Computed values

Formula & Symmetry & Case & experiment & Method & Result \\
\hline
RuCoAl2 & P21 & +3% biaxial strain in the (100) plane & - & DFT-LDA & a-axis lattice constant 4.528 Å; lattice parameter b 4.764 Å; length of lattice vector c 4.803 Å; D$_{calc}$ 6.860 g/cm³; average nearest-neighbor distance 2.402 Å; shortest Ru–neighbor distance in the first coordination shell 2.434 Å \\
MnCdSSe & R3m, no. 160 & -2% isotropic strain within the (0001) plane & - & DFT (PBEsol) & a-axis lattice constant 3.702 Å; length of lattice vector c 19.09 Å; D$_{calc}$ 6.121 g/cm³; average nearest-neighbor distance 2.605 Å; shortest S–neighbor distance in the first coordination shell 2.540 Å; longest S bond length in the first coordination shell 2.706 Å \\
VCsBr$_{3}$ & P6$_{3}$/mmc, no. 194 & -3% isotropic strain within the (0001) plane & unstrained VCsBr3 (CsNiCl3 type, P63/mmc): a = 7.56, c = 6.32 Å & DFT (PBEsol) & a-axis lattice constant 7.236 Å; length of lattice vector c 6.462 Å; D$_{calc}$ 4.801 g/cm³; average nearest-neighbor distance 2.802 Å; shortest V–neighbor distance in the first coordination shell 2.598 Å; longest V bond length in the first coordination shell 2.598 Å \\
lanthanum zinc titanate (La$_{2}$ZnTiO$_{6}$) & R$\bar{3}$, no. 148 & -3% isotropic strain within the (0001) plane & - & DFT (PBEsol) & a-axis lattice constant 5.437 Å; length of lattice vector c 13.71 Å; D$_{calc}$ 6.914 g/cm³; average nearest-neighbor distance 2.019 Å; shortest Zn–neighbor distance in the first coordination shell 2.031 Å; longest Zn bond length in the first coordination shell 2.031 Å \\
B$_{2}$CS & R3m, no. 160 & pressure: 3 GPa & - & DFT (PBEsol) & a-axis lattice constant 2.883 Å; D$_{calc}$ 3.117 g/cm³; average nearest-neighbor distance 1.679 Å; shortest S–neighbor distance in the first coordination shell 1.887 Å; longest S bond length in the first coordination shell 1.887 Å; change in cell volume -2.049 % \\
SnPbNb$_{6}$ & Pm$\bar{3}$, no. 200 & - & - & DFT (PBE) & a-axis lattice constant 5.342 Å; D$_{calc}$ 9.623 g/cm³; average nearest-neighbor distance 2.706 Å \\
NiCu2Zn & P4/mmm & - & a = 3.635, c = 3.635 Å (diffraction) & DFT (PBEsol) & a-axis lattice constant 3.542 Å; length of lattice vector c 3.646 Å; D$_{calc}$ 9.116 g/cm³; average nearest-neighbor distance 2.505 Å; shortest Cu–neighbor distance in the first coordination shell 2.505 Å; longest Cu bond length in the first coordination shell 2.542 Å \\
FeRuBi$_{2}$O$_{6}$ & R3, no. 146 & +1.6% uniaxial deformation along [0001] & - & r2SCAN meta-GGA & a-axis lattice constant 5.605 Å; length of lattice vector c 13.94 Å; D$_{calc}$ 8.815 g/cm³; average nearest-neighbor distance 2.076 Å; shortest Fe–neighbor distance in the first coordination shell 1.973 Å; longest Fe bond length in the first coordination shell 2.133 Å \\
SnSi$_{3}$O$_{8}$ & P$\bar{4}$m2, no. 115 & pressure: 6 GPa & - & DFT (PBE) & a-axis lattice constant 5.347 Å; length of lattice vector c 7.943 Å; D$_{calc}$ 2.420 g/cm³; average nearest-neighbor distance 1.618 Å; mean distance d$_{avg}$ of the 4 nearest atoms from the Sn site 1.883 Å \\
HfZrSi$_{2}$ & Pmmm, no. 47 & - & - & DFT (PBE) & a-axis lattice constant 3.807 Å; lattice parameter b 3.908 Å; length of lattice vector c 4.837 Å; D$_{calc}$ 7.521 g/cm³; average nearest-neighbor distance 2.728 Å \\
CuPt-ordered GaAlAs2 & R3m & -4.5% uniaxial strain along [0001] & - & DFT (PBEsol) & a-axis lattice constant 4.064 Å; length of lattice vector c 18.81 Å; D$_{calc}$ 4.565 g/cm³; average nearest-neighbor distance 2.414 Å; shortest Al–neighbor distance in the first coordination shell 2.408 Å; longest Al bond length in the first coordination shell 2.449 Å \\
γ-phosphorus(V) nitride & - & - & a = 2.613 Å (powder XRD, on the paper's own axes), density 3.65 g/cm³ (γ) & DFT (PBEsol) & a-axis lattice constant 2.618 Å; lattice parameter b 12.91 Å; length of lattice vector c 4.410 Å; D$_{calc}$ 3.630 g/cm³; average nearest-neighbor distance 1.667 Å; shortest P–neighbor distance in the first coordination shell 1.581 Å \\
In$_{4}$SbAs$_{2}$P & P$\bar{4}$2m, no. 111 & -1% isotropic strain within the (110) plane & - & DFT (PBEsol) & a-axis lattice constant 6.149 Å; length of lattice vector c 6.070 Å; D$_{calc}$ 5.514 g/cm³; average nearest-neighbor distance 2.612 Å; shortest As–neighbor distance in the first coordination shell 2.636 Å; longest As bond length in the first coordination shell 2.646 Å \\
thallium indium sulfide-III & P6$_{3}$/mmc, no. 194 & +2% isotropic strain within the (11$\bar{2}$0) plane & unstrained TlInS2 (P63/mmc): a = 3.81, c = 14.91 Å (diffraction) & DFT (PBEsol) & a-axis lattice constant 3.869 Å; length of lattice vector c 14.93 Å; D$_{calc}$ 6.696 g/cm³; average nearest-neighbor distance 2.767 Å; shortest In–neighbor distance in the first coordination shell 2.631 Å; longest In bond length in the first coordination shell 2.679 Å \\
Nb$_{3}$Ta$_{2}$C$_{5}$ & R$\bar{3}$m, no. 166 & +1% isotropic strain within the (0001) plane & - & DFT (PBE) & a-axis lattice constant 3.199 Å; length of lattice vector c 38.53 Å; D$_{calc}$ 10.22 g/cm³; average nearest-neighbor distance 2.242 Å; shortest Nb–neighbor distance in the first coordination shell 2.244 Å; longest Nb bond length in the first coordination shell 2.265 Å \\
BiCuO$_{2}$ & Immm, no. 71 & -2.25% isotropic strain within the (010) plane & - & r2SCAN meta-GGA & a-axis lattice constant 3.902 Å; lattice parameter b 5.990 Å; length of lattice vector c 10.94 Å; D$_{calc}$ 7.911 g/cm³; average nearest-neighbor distance 1.900 Å; shortest O–neighbor distance in the first coordination shell 1.804 Å \\
Ge3Si3N8 & Imm2 & -1.5% uniaxial strain along [100] & - & DFT (PBE) & a-axis lattice constant 5.599 Å; lattice parameter b 5.700 Å; length of lattice vector c 8.101 Å; D$_{calc}$ 5.320 g/cm³; average nearest-neighbor distance 1.865 Å; shortest Ge–neighbor distance in the first coordination shell 1.860 Å \\
CuPt-type GaInP$_{2}$ & - & - & - & DFT (PBE) & a-axis lattice constant 4.053 Å; length of lattice vector c 19.93 Å; D$_{calc}$ 4.331 g/cm³; average nearest-neighbor distance 2.434 Å; shortest In–neighbor distance in the first coordination shell 2.525 Å; longest In bond length in the first coordination shell 2.576 Å \\
NiMo$_{6}$S$_{8}$ & R$\bar{3}$, no. 148 & pressure: 4 GPa & - & DFT (PBEsol) & a-axis lattice constant 9.079 Å; length of lattice vector c 10.28 Å; D$_{calc}$ 6.048 g/cm³; average nearest-neighbor distance 2.333 Å; shortest S–neighbor distance in the first coordination shell 2.134 Å; longest S bond length in the first coordination shell 2.473 Å \\
Ag3Zn3Sn2 & Pm & +0.5% biaxial strain in the (010) plane & - & r2SCAN meta-GGA & a-axis lattice constant 5.708 Å; lattice parameter b 4.287 Å; length of lattice vector c 6.199 Å; D$_{calc}$ 8.290 g/cm³; average nearest-neighbor distance 2.739 Å \\
Ni$_{7}$CoGe$_{4}$Si$_{4}$ & Pm, no. 6 & -2% isotropic strain within the (010) plane & - & r2SCAN meta-GGA & a-axis lattice constant 5.078 Å; lattice parameter b 3.457 Å; length of lattice vector c 11.24 Å; D$_{calc}$ 7.345 g/cm³; average nearest-neighbor distance 2.280 Å; shortest Si–neighbor distance in the first coordination shell 2.232 Å \\
marcasite-type RuSb2 & Pnnm & +2.4% biaxial strain in the (001) plane & RuSb2 (Pnnm): a = 5.951, b = 6.674, c = 3.179 Å (diffraction, on the paper's own axes); unstrained RuSb2 (loellingite, Pnnm): density 9.063 g/cm³ (298 K) & DFT (PBE) & a-axis lattice constant 6.163 Å; lattice parameter b 6.905 Å; length of lattice vector c 3.188 Å; D$_{calc}$ 8.436 g/cm³; average nearest-neighbor distance 2.709 Å; shortest Ru–neighbor distance in the first coordination shell 2.709 Å \\
Y2HfTiO7 & Cm & at 5 GPa & - & r2SCAN meta-GGA & a-axis lattice constant 25.34 Å; lattice parameter b 3.701 Å; length of lattice vector c 5.719 Å; D$_{calc}$ 6.402 g/cm³; average nearest-neighbor distance 1.977 Å; shortest Y–neighbor distance in the first coordination shell 2.172 Å \\
V$_{2}$Cs$_{4}$O$_{7}$ & P6$_{3}$/mmc, no. 194 & - & - & PBE+U & a-axis lattice constant 6.597 Å; length of lattice vector c 17.54 Å \\
WSiC$_{2}$ & P3m1, no. 156 & - & - & DFT (PBEsol) & a-axis lattice constant 3.080 Å; length of lattice vector c 11.09 Å; D$_{calc}$ 8.597 g/cm³; average nearest-neighbor distance 1.921 Å \\
Ni$_{6}$HfGe$_{3}$Si$_{3}$ & P$\bar{6}$m2, no. 187 & -0.75% isotropic strain within the (0001) plane & - & DFT (PBEsol) & a-axis lattice constant 4.929 Å; length of lattice vector c 7.691 Å; D$_{calc}$ 8.547 g/cm³; average nearest-neighbor distance 2.404 Å; shortest Si–neighbor distance in the first coordination shell 2.366 Å; longest Si bond length in the first coordination shell 2.630 Å \\
CuO2 & Cmcm & - & - & PBE+D3(BJ) & a-axis lattice constant 2.979 Å; lattice parameter b 9.985 Å; length of lattice vector c 3.791 Å; D$_{calc}$ 5.628 g/cm³; average nearest-neighbor distance 1.963 Å \\
Li2Pt7Pd7 & Cm & -1.6% biaxial strain in the (010) plane & - & DFT (PBE) & a-axis lattice constant 9.442 Å; lattice parameter b 5.611 Å; length of lattice vector c 9.435 Å; D$_{calc}$ 14.95 g/cm³; average nearest-neighbor distance 2.727 Å; shortest Li–neighbor distance in the first coordination shell 2.715 Å \\
cubic barium metastannate & Pm$\bar{3}$m, no. 221 & - & a = 4.119 Å (cubic perovskite), density 7.23 g/cm³ (cubic, calculated from lattice constant) & DFT (PBEsol) & a-axis lattice constant 4.135 Å; D$_{calc}$ 7.140 g/cm³; average nearest-neighbor distance 2.239 Å \\
MoWS$_{4}$ & - & isolated sheet & - & DFT (PBE) & a-axis lattice constant 3.185 Å; lattice parameter b 5.518 Å; average nearest-neighbor distance 2.414 Å; thickness excluding van der Waals radii 3.135 Å; shortest Mo–neighbor distance in the first coordination shell 2.415 Å; longest Mo bond length in the first coordination shell 2.421 Å \\
AuInSb$_{2}$ & P$\bar{4}$m2, no. 115 & - & - & DFT (PBEsol) & a-axis lattice constant 4.539 Å; length of lattice vector c 6.114 Å; D$_{calc}$ 7.321 g/cm³; average nearest-neighbor distance 2.693 Å \\
hexagonal tungstic oxide & P6/mmm, no. 191 & - & a = 7.298, c = 3.899 Å (powder, diffraction); WO3 (P21/c): density 7.16 g/cm³ (crystalline, approximate) & DFT (PBE) & a-axis lattice constant 7.459 Å; length of lattice vector c 3.834 Å; D$_{calc}$ 6.251 g/cm³; average nearest-neighbor distance 1.919 Å; shortest W–neighbor distance in the first coordination shell 1.917 Å; longest W bond length in the first coordination shell 1.920 Å \\